DFT results

Q: What does LDA give for CuIn2GeO6 (P-6m2)?
A: The density is 6.739 g/cm3, the mean nearest-neighbor separation is 1.932 Å, the unit-cell parameter a is 3.397 Å, the c-axis length is 11.39 Å and the ⟨d⟩ from the Cu site to its 5 NNs is 1.948 Å.

Q: What does PBE give for a 2D sheet of Mo3Se5S?
A: The unit-cell parameter a is 5.705 Å, the mean nearest-neighbor separation is 2.483 Å, the thickness excluding van der Waals radii is 3.390 Å, the shortest Mo–neighbor distance in the first coordination shell is 2.410 Å and the longest Mo bond length in the first coordination shell is 2.546 Å.

Task: estimate the LDA result for ordered PbS0.75Se0.25 (R-3m, rhombohedral) (-1.6% uniaxial strain parallel to [0001]).
Answer: volume per atom 25.0 Å3/atom

Q: What does PBEsol give for HfMo4CN4 (Imm2, orthorhombic)?
A: The volume per atom is 10.4 Å3/atom.

Q: What does r²SCAN give for a 2D sheet of NbOBrI?
A: The ionization energy is 5.64 eV.

Task: estimate the PBEsol result for MnFeTi2O6 (R3, rhombohedral) (pressurized to 4.5 GPa).
Answer: volume per atom 9.9 Å3/atom

Q: What does PBE give for MgHg3S3Se (Pm, monoclinic) (biaxially strained by +1% in the (001) plane)?
A: The volume per atom is 27.1 Å3/atom.

Q: What does PBEsol give for ScAl3O6 (R3, rhombohedral)?
A: The lowest Γ-point phonon frequency excluding acoustic modes (imaginary reported as negative) is 240.2 cm⁻¹.

Q: What does MACE-MPA-0 (machine-learned potential) give for In2GaAlSb4 (P-4m2, tetragonal) (+3% uniaxial strain parallel to [001])?
A: The energy relative to the unstrained structure is 3.278 meV atom⁻¹ and the σ (uniaxial, tension positive) is 1.105 GPa.

Q: What does SevenNet-0 (machine-learned potential) give for InGa2AlO6 (R3, rhombohedral) (biaxially strained by +3% in the (0001) plane)?
A: The volume per atom is 10.8 Å3/atom.

Task: estimate the PBE+D3(BJ) result for 2H-tantalum disulfide (P6_3/mmc, hexagonal) (pressurized to 1.5 GPa) (remark: without LO-TO splitting).
Answer: ω_max(Γ) 405 cm⁻¹
When TaS2 (2H, P63/mmc) at ambient pressure is measured, the highest zone-centre phonon is 400 cm⁻¹ (Raman spectroscopy).

Task: estimate the LDA result for TlNaI2 (P4/mmm, tetragonal).
Answer: electron effective mass m* 0.40 m_0

Q: What does PET-MAD-S 1.6+D3(BJ) (machine-learned potential) give for beta-gallium selenide (P6_3/mmc, hexagonal) (biaxially strained by -2.25% in the (0001) plane)?
A: The lowest Γ-point phonon frequency excluding acoustic modes (imaginary reported as negative) is 18.10 cm⁻¹.

Q: What does PBE give for ordered Mg0.5Zn0.5O (P-1, triclinic)?
A: The ΔE vs. C2/m order is 0.789 meV atom⁻¹.

Q: What does PBEsol give for MgZn5O6 (Cm, monoclinic) (-3% uniaxial strain parallel to [100])?
A: The longest Zn bond length in the first coordination shell is 1.988 Å and the mean transverse strain ε_trans is 1.062 %.

Task: estimate the PBEsol result for β1-trinickel silicide.
Answer: lowest Γ-point phonon frequency excluding acoustic modes (imaginary reported as negative) 208.8 cm⁻¹

Q: What does LDA give for vacancy-ordered double perovskite K2PtBr6 (Fm-3m) (remark: doubtful)?
A: The directionally averaged hole effective mass (harmonic mean) is 1.167 m_0.

Q: What does r2SCAN+D3(BJ) give for zirconium tetrabromide (ZrBr4) (P2/c, monoclinic) (biaxially strained by +1.5% in the (001) plane)?
A: The volume per atom is 33.3 Å3/atom.

Q: What does PBE give for HfVN2 (P4/mmm) (remark: doubtful)?
A: The volume per atom is 10.4 Å3/atom.

Task: estimate the MACE-MPA-0 (machine-learned potential) result for Mg3ZnO4 (R-3m) (+0.5% uniaxial strain along [11-20]).
Answer: lowest Γ-point phonon frequency excluding acoustic modes (imaginary reported as negative) 112.8 cm⁻¹

Q: What does PBEsol give for ordered Cd0.5Zn0.5S (P3m1, trigonal) (-1.2% uniaxial strain parallel to [0001])?
A: The volume per atom is 21.8 Å3/atom.

Task: estimate the PBE result for SnBi2S2Te2 (I-4m2, tetragonal).
Answer: volume per atom 30.5 Å3/atom

Task: estimate the PBEsol result for CoAu3Cu2Sn6 (P-3m1, trigonal).
Answer: volume per atom 20.0 Å3/atom

Q: What does PET-OMAD-S (machine-learned potential) give for V2NbW2C5 (R-3m, rhombohedral) (pressurized to 10 GPa)?
A: The volume per atom is 9.5 Å3/atom.

Q: What does WC give for L12 Ni3Ge (Pm-3m)?
A: The average electron speed at the Fermi level is 1.600 10⁵ m/s.

Task: estimate the PBE result for ordered Si0.125Ge0.875 (Pmm2, orthorhombic) (biaxially strained by +1% in the (100) plane).
Answer: unit-cell parameter a 4.039 Å, b lattice parameter 8.202 Å, c-axis length 5.763 Å, density 4.666 g/cm3, mean nearest-neighbor separation 2.478 Å and shortest Ge–neighbor distance in the first coordination shell 2.456 Å

Q: What does PBEsol give for zinc-blende BeSe (F-43m) (remark: without LO-TO splitting)?
A: The ω_max(Γ) is 511 cm⁻¹.
Experimentally, BeSe (F-43m) has a highest zone-centre phonon of 501 cm⁻¹ (film, Raman scattering).

Q: What does PBE give for Pb2HfTiO6 (R3m, rhombohedral)?
A: The volume per atom is 13.6 Å3/atom.

Q: What does PBE give for WMoCo2Al4 (Pmm2) (-1% biaxial strain in the (001) plane) (remark: not the ground state)?
A: The calculated energy band gap is 0.00 eV.

Q: What does r²SCAN give for AgPbAs (P4_2/mmc, tetragonal)?
A: The density of states within about 0.2 eV of the Fermi energy is 0.207 states/eV per atom.

Q: What does r2SCAN+rVV10 give for SnPtS3Se (P3m1, trigonal) (biaxially strained by -2.4% in the (0001) plane)?
A: The energy relative to the unstrained structure is 15.67 meV atom⁻¹ and the average in-plane normal stress (+ tensile, − compressive) is -4.909 GPa.

Task: estimate the PBEsol result for W2MoO9 (Cmmm, orthorhombic) (biaxially strained by +2% in the (001) plane).
Answer: calculated direct band gap 0.881 eV